Computed values

Q: What does rev-vdW-DF2 give for marcasite FeTe2?
A: The unit-cell parameter a is 5.244 Å, the lattice constant b is 6.236 Å, the lattice constant c is 3.868 Å, the D_calc is 8.166 g/cm³, the avg. NN distance rNN is 2.545 Å and the minimum Fe–neighbor distance d_min is 2.545 Å.
Experiment gives it a = 5.29, b = 6.27, c = 3.86 Å (on the paper's own axes) and a density of 8.067 g/cm³ (frohbergite, calculated from X-ray cell).

Q: What does DFT-PBEsol give for Mo7Ag [C2/m] (+2% biaxial strain in the (001) plane)?
A: The unit-cell parameter a is 5.538 Å, the lattice constant b is 9.027 Å, the lattice constant c is 5.394 Å, the D_calc is 10.24 g/cm³, the avg. NN distance rNN is 2.681 Å and the minimum first-shell distance around Mo is 2.671 Å.

Q: What does DFT-r2SCAN give for Ti2V2Si3Ge [Pm, monoclinic] (-2% uniaxial strain along [010])?
A: The unit-cell parameter a is 4.920 Å, the lattice constant b is 3.568 Å, the lattice constant c is 6.430 Å, the D_calc is 5.217 g/cm³, the avg. NN distance rNN is 2.445 Å and the minimum first-shell distance around Si is 2.342 Å.

Task: estimate the DFT-PBE result for TaW2MoP4 [Pmm2, orthorhombic] (+2% uniaxial strain along [100]).
Answer: unit-cell parameter a 3.325 Å, lattice constant b 6.438 Å, lattice constant c 5.631 Å, D_calc 10.59 g/cm³, avg. NN distance rNN 2.474 Å and minimum first-shell distance around W 2.479 Å

Task: estimate the DFT-PBE result for CoAg2Al5 [P-3m1] (+1.6% uniaxial strain along [0001]).
Answer: unit-cell parameter a 2.855 Å, lattice constant c 17.91 Å, D_calc 5.378 g/cm³, avg. NN distance rNN 2.703 Å, minimum first-shell distance around Al 2.451 Å and largest Al–ligand distance in the first coordination shell 2.922 Å

Task: estimate the DFT-PBE result for Pt2Ni6GeSi7 [Pm] (at 15 GPa).
Answer: unit-cell parameter a 5.193 Å, lattice constant b 3.359 Å, lattice constant c 11.23 Å, D_calc 8.571 g/cm³, avg. NN distance rNN 2.280 Å and minimum first-shell distance around Ni 2.194 Å

Q: What does DFT-PBEsol give for Li2IrReO6 [R3, rhombohedral] (-1% biaxial strain in the (0001) plane)?
A: The unit-cell parameter a is 5.012 Å, the lattice constant c is 13.47 Å, the D_calc is 8.304 g/cm³, the avg. NN distance rNN is 1.916 Å, the minimum first-shell distance around Li is 1.923 Å and the largest Li–ligand distance in the first coordination shell is 1.931 Å.

Task: estimate the DFT-PBE result for Ga3AlAs2Bi2 [Pm, monoclinic] (-2% biaxial strain in the (001) plane).
Answer: unit-cell parameter a 7.302 Å, lattice constant b 4.215 Å, lattice constant c 7.571 Å, D_calc 6.051 g/cm³, avg. NN distance rNN 2.557 Å and minimum first-shell distance around Al 2.537 Å

Q: What does PBE+D3(BJ) give for Ti2Pt3Se10 [P-3m1, trigonal] (+1.2% biaxial strain in the (0001) plane)?
A: The unit-cell parameter a is 3.720 Å, the lattice constant c is 26.02 Å, the D_calc is 7.833 g/cm³, the avg. NN distance rNN is 2.544 Å, the minimum first-shell distance around Se is 2.510 Å and the largest Se–ligand distance in the first coordination shell is 2.604 Å.

Task: estimate the DFT-r2SCAN result for Sc2TaNbO8 [P2, monoclinic] (P2 order with 50% unlike pairs).
Answer: unit-cell parameter a 4.736 Å, lattice constant b 5.754 Å, lattice constant c 5.170 Å, D_calc 5.796 g/cm³ and avg. NN distance rNN 1.995 Å

Q: What does DFT-r2SCAN give for GeSiO4 [I-4] (-1.2% biaxial strain in the (110) plane)?
A: The unit-cell parameter a is 4.953 Å, the lattice constant c is 7.370 Å, the D_calc is 3.026 g/cm³, the avg. NN distance rNN is 1.640 Å, the minimum first-shell distance around Si is 1.621 Å and the largest Si–ligand distance in the first coordination shell is 1.621 Å.

Q: What does DFT-PBEsol give for vacancy-ordered double perovskite Cs2WCl6 (remark: doubtful)?
A: The unit-cell parameter a is 10.21 Å.
When Cs2WCl6 (Fm-3m) is measured, a = 10.27 Å (K2PtCl6 type, X-ray powder diffraction).

Q: What does DFT-PBEsol give for TaNbO5 [I4mm, tetragonal]?
A: The unit-cell parameter a is 5.238 Å, the lattice constant c is 9.599 Å, the D_calc is 4.462 g/cm³ and the avg. NN distance rNN is 1.903 Å.

Task: estimate the DFT-PBEsol result for MnCu3 [Cmmm, orthorhombic] (remark: not the ground state).
Answer: unit-cell parameter a 5.149 Å, lattice constant b 7.139 Å, lattice constant c 2.576 Å, D_calc 8.613 g/cm³ and avg. NN distance rNN 2.550 Å

Task: estimate the DFT-PBE result for NiPt [P3m1, trigonal] (spins ferromagnetic).
Answer: unit-cell parameter a 2.707 Å, lattice constant c 12.85 Å, D_calc 15.50 g/cm³ and avg. NN distance rNN 2.572 Å

Task: estimate the DFT-PBEsol result for Mn3Co3GaGe [P4mm, tetragonal] (+2% uniaxial strain along [001]).
Answer: unit-cell parameter a 3.779 Å, lattice constant c 6.409 Å, D_calc 8.782 g/cm³, avg. NN distance rNN 2.439 Å, minimum first-shell distance around Co 2.418 Å and largest Co–ligand distance in the first coordination shell 2.674 Å

Task: estimate the DFT-PBE result for WMoO4 [Cmmm, orthorhombic] (-1.5% uniaxial strain along [010]).
Answer: unit-cell parameter a 7.007 Å, lattice constant b 6.938 Å, lattice constant c 2.735 Å, D_calc 8.586 g/cm³, avg. NN distance rNN 1.966 Å and minimum first-shell distance around W 1.960 Å

Q: What does DFT-PBE give for Ag3Zn3Sn2 [Pmm2, orthorhombic]?
A: The unit-cell parameter a is 4.495 Å, the lattice constant b is 5.963 Å, the lattice constant c is 5.817 Å, the D_calc is 8.064 g/cm³, the avg. NN distance rNN is 2.834 Å and the minimum first-shell distance around Ag is 2.747 Å.

Task: estimate the DFT-PBEsol result for Pb2ScNbO6 [Amm2, orthorhombic].
Answer: unit-cell parameter a 8.030 Å, lattice constant b 5.792 Å, lattice constant c 5.894 Å, D_calc 7.854 g/cm³ and avg. NN distance rNN 2.030 Å

Q: What does DFT-PBE give for NiCuAl [Imm2]?
A: The unit-cell parameter a is 2.747 Å, the lattice constant b is 3.302 Å, the lattice constant c is 8.065 Å, the D_calc is 6.773 g/cm³ and the avg. NN distance rNN is 2.511 Å.

Task: estimate the DFT-PBEsol result for LaLuAl2O6 [I-42m, tetragonal].
Answer: unit-cell parameter a 5.242 Å, lattice constant c 7.516 Å, D_calc 7.459 g/cm³ and avg. NN distance rNN 1.987 Å

Q: What does DFT-PBE give for SnS2 [I-42d, tetragonal] (-1.2% biaxial strain in the (001) plane)?
A: The unit-cell parameter a is 6.065 Å, the lattice constant c is 9.979 Å, the D_calc is 3.308 g/cm³, the avg. NN distance rNN is 2.434 Å, the minimum first-shell distance around S is 2.434 Å and the largest S–ligand distance in the first coordination shell is 2.434 Å.
When unstrained SnS2 (α) is measured, the density is 4.5 g/cm³.

Task: estimate the DFT-PBEsol result for TaNbSe5 [I4mm, tetragonal].
Answer: unit-cell parameter a 6.762 Å, lattice constant c 11.90 Å, D_calc 4.082 g/cm³ and avg. NN distance rNN 2.426 Å

Q: What does DFT-PBEsol give for LaCu4Ni [Cmmm, orthorhombic] (-1% biaxial strain in the (001) plane)?
A: The unit-cell parameter a is 5.020 Å, the lattice constant b is 8.726 Å, the lattice constant c is 4.028 Å, the D_calc is 8.504 g/cm³, the avg. NN distance rNN is 2.546 Å and the minimum first-shell distance around Cu is 2.469 Å.